First-principles data

When AlTaO4 (C2/m) is calculated with PBE, the cell volume per atom is 12.0 Å³/atom. Experiment gives it a volume of 11.73 Å³/atom (diffraction). We ran PBE on rock-salt zirconium carbide (Fm-3m, No. 225) and found that its cell volume per atom is 13.0 Å³/atom. When it is measured, the volume is 12.98 Å³/atom (298 K, diffraction). We ran LDA on rutile vanadium dioxide (+2% uniaxial strain parallel to [001]) and found that its cell volume per atom is 9.4 Å³/atom. As measured, unstrained VO2 (P42/mnm) has a volume of 9.77 Å³/atom (diffraction). We ran PET-OMat-S (machine-learned potential) on Cu2 La1 (P6/mmm, No. 191) (pressure: 2 GPa) and found that its cell volume per atom is 20.1 Å³/atom. Experiment gives Cu2 La1 (P6/mmm) at ambient pressure a volume of 20.76 Å³/atom (diffraction).